tetragonal NaBeAs (space group P4/nmm, No. 129) | PBEsol+D3(BJ) | mean atomic volume: 16.2 Å³ per atom; vs observed: NaBeAs (P63/mmc): volume 18.85 Å³/atom (diffraction)
tetragonal HfIr2Si2 (space group I4/mmm, No. 139) | r²SCAN+rVV10 | DOS within ~0.2 eV of EF: 0.294 states/eV per atom
CsRb2KH4 (space group Cmmm) | r²SCAN | mean high-frequency relative permittivity: 2.711 | orientationally averaged refractive index in the long-wavelength limit: 1.647
HfSi5C6 (space group R3), +1.5% biaxial strain in the (0001) plane | r²SCAN | min. optical phonon freq. at Γ (imag. as negative): 126.0 cm-1 | mean high-frequency relative permittivity: 7.930 | orientationally averaged refractive index in the long-wavelength limit: 2.816 | double refraction (ne − no): 0.070
tetragonal Hf3Pt3Ge2C (space group I-4m2, No. 119) | HSE (remark: doubtful: the gap is so narrow that the bands may be inverted) | electron band mass: 0.09 m_0
trigonal ordered Ga0.625In0.375N (space group P3m1, No. 156) | r²SCAN (remark: doubtful) | mean high-frequency relative permittivity: 6.606 | orientationally averaged refractive index in the long-wavelength limit: 2.570
tetragonal Mg3CuAg2 (space group P4/mmm, No. 123) | vdW-DF | formation energy from the elements: -0.21 eV per atom
rhombohedral Cs2RbNa3As2 (space group R-3m, No. 166) | HSE | volumetric mass density: 2.928 g cm⁻³ | mean distance to the closest neighbouring atom: 3.189 angstrom | a-axis lattice constant: 6.708 angstrom | unit cell dimension c: 24.89 angstrom | average distance from Cs to its 13 nearest neighbors: 4.108 angstrom | average distance from Rb to its 13 nearest neighbors: 4.293 angstrom
tetragonal zircon BiVO4 (space group I41/amd) | HSE | theoretical band gap: 3.73 eV
tetragonal Y3Co2Ga (space group P4/mmm, No. 123) | SevenNet-l3i5 (machine-learned potential) | min. optical phonon freq. at Γ (imag. as negative): 16.59 cm-1
Y2AgC (space group R-3m) | WC (remark: doubtful: it includes the strain energy of another functional's geometry) | formation energy from the elements: -0.30 eV per atom
rhombohedral KNS3 (space group R3m, No. 160) | GGA-PBEsol | mean atomic volume: 22.5 Å³ per atom
rhombohedral Y2B (space group R-3m, No. 166), constrained to the Y2C lattice | GGA-PBEsol | DOS within ~0.2 eV of EF: 1.606 states/eV per atom | Fermi-surface average of vF: 2.027 10⁵ m/s
rhombohedral Mg2ScNbO6 (space group R3, No. 146) | MVS (remark: doubtful) | electron band mass: 2.26 m_0
hexagonal CsY2TlSe4 (space group P-6m2, No. 187), -1% axial strain in the [0001] direction | HSE06+BSE | refractive index n at 589 nm with electron-hole interaction: 2.815
tetragonal ZnPbSb2 (space group I-42d, No. 122) | N12 | mean atomic volume: 32.9 Å³ per atom
trigonal HfZr2C3 (space group P3m1, No. 156), (0001) in-plane biaxial strain of +1.6% | HSE (remark: without LO-TO splitting) | maximum zone-center phonon frequency (no LO-TO splitting): 675 cm-1
tetragonal ZrTiPt (space group I4mm, No. 107) | HISS+SOC | theoretical band gap: 0.00 eV
orthorhombic InCuHfSe3 (space group Cmcm, No. 63) | r²SCAN (remark: doubtful) | directionally averaged hole effective mass (harmonic mean): 0.306 m_0
trigonal Ga7AlN5As3 (space group P3m1, No. 156) | GGA-PBEsol | DOS within ~0.4 eV of EF: 0.098 states/eV per atom | Hill-averaged shear modulus GH: 49.78 GPa | polycrystalline Young's modulus (Hill): 130.6 GPa | C11: 176.0 GPa | C12: 96.09 GPa | C13: 65.05 GPa
Hf2PtSe2S2Te2 (space group Cm) | r²SCAN+rVV10 (remark: doubtful: it includes the strain energy of another functional's geometry) | formation energy from the elements: -1.05 eV per atom
tetragonal BaMgAsCl (space group P4/nmm, No. 129) | r²SCAN | electron band mass: 0.35 m_0
orthorhombic CaAg (space group Cmcm, No. 63) | DFT-LDA | min. optical phonon freq. at Γ (imag. as negative): 82.47 cm-1
Ru5Ni (space group P-6m2) | r²SCAN+rVV10 | mean atomic volume: 13.0 Å³ per atom